{"compound": "CuIn2Ni5", "space_group": "R-3m, rhombohedral", "method": "r²SCAN-L", "density of states within about 0.4 eV of the Fermi energy [states/eV per atom]": 0.800}
{"compound": "CuInMg2Sr", "space_group": "I4mm, tetragonal", "method": "vdW-DF2", "remark": "doubtful: it includes the strain energy of another functional's geometry", "formation energy from the elements [eV atom⁻¹]": -0.23}
{"compound": "tetragonal CaCl2", "method": "WC", "atomic volume [A^3/atom]": 28.1, "lab value": "CaCl2 (Pnnm): volume 28.09 Å³/atom (diffraction)"}
{"compound": "BiCs2SbTe4", "space_group": "Pm, monoclinic", "system": "m/n superlattice, m = 1, n = 1", "method": "PBEsol+D3(BJ)", "remark": "doubtful: it includes the strain energy of another functional's geometry", "formation energy from the elements [eV atom⁻¹]": -0.61}
{"compound": "Fe4Ti2SiGe", "space_group": "P4/mmm", "system": "1 + 1 superlattice", "method": "PET-OMat-S+D3(BJ) (machine-learned potential)", "atomic volume [A^3/atom]": 11.4}
{"compound": "MoS2SeTeTi", "space_group": "P3m1, trigonal", "system": "m/n superlattice, m = 2, n = 2", "method": "r²SCAN+rVV10", "atomic volume [A^3/atom]": 21.1}
{"compound": "FeMnMoV4W", "space_group": "Pmm2, orthorhombic", "system": "m/n superlattice, m = 1, n = 1", "method": "HSE06", "formation energy from the elements [eV atom⁻¹]": 0.18}
{"compound": "A15 Nb3Sn", "method": "r2SCAN", "formation energy from the elements [eV atom⁻¹]": -0.23, "lab value": "NbSn0.3333 (alloy, Pm-3n): formation enthalpy -0.1678 eV/atom (298 K, Knudsen effusion mass spectrometry at high temperature)"}
{"compound": "AlNbTaW", "space_group": "P4/mmm, tetragonal", "system": "m/n superlattice, m = 2, n = 2", "method": "r2SCAN", "density of states within about 0.4 eV of the Fermi energy [states/eV per atom]": 0.590}
{"compound": "Cr2V", "space_group": "Fd-3m, cubic", "method": "AM05", "density of states within about 0.4 eV of the Fermi energy [states/eV per atom]": 1.251}
{"compound": "SiTaTi", "space_group": "P4/mbm, tetragonal", "system": "m/n superlattice, m = 1, n = 1", "method": "HSE03", "density of states within about 0.4 eV of the Fermi energy [states/eV per atom]": 0.497}
{"compound": "AuNiSi2Zr", "space_group": "I-4m2, tetragonal", "method": "WC", "calculated VBM–CBM gap [eV]": 0.00}
{"compound": "CoCu6IrNiPt", "space_group": "P1, triclinic", "system": "m/n superlattice, m = 2, n = 2", "method": "PET-OMat-S (machine-learned potential)", "Hill shear modulus [GPa]": 71.05, "VRH-averaged elastic modulus E [GPa]": 187.5, "νH": 0.319, "polycrystalline longitudinal elastic wave velocity vl [km/s]": 4.739, "polycrystalline transverse sound velocity [km/s]": 2.442, "θD^el [K]": 352.2}
{"compound": "AsCu3PY", "space_group": "P3m1, trigonal", "system": "m/n superlattice, m = 1, n = 1", "method": "WC", "density of states within about 0.4 eV of the Fermi energy [states/eV per atom]": 0.114}
{"compound": "B82-Zr2Al", "space_group": "P63/mmc", "method": "r2SCAN", "formation energy from the elements [eV atom⁻¹]": -0.40}
{"compound": "MoNi3", "space_group": "P4/mmm, tetragonal", "method": "LDA (VWN)", "density of states within about 0.4 eV of the Fermi energy [states/eV per atom]": 1.527}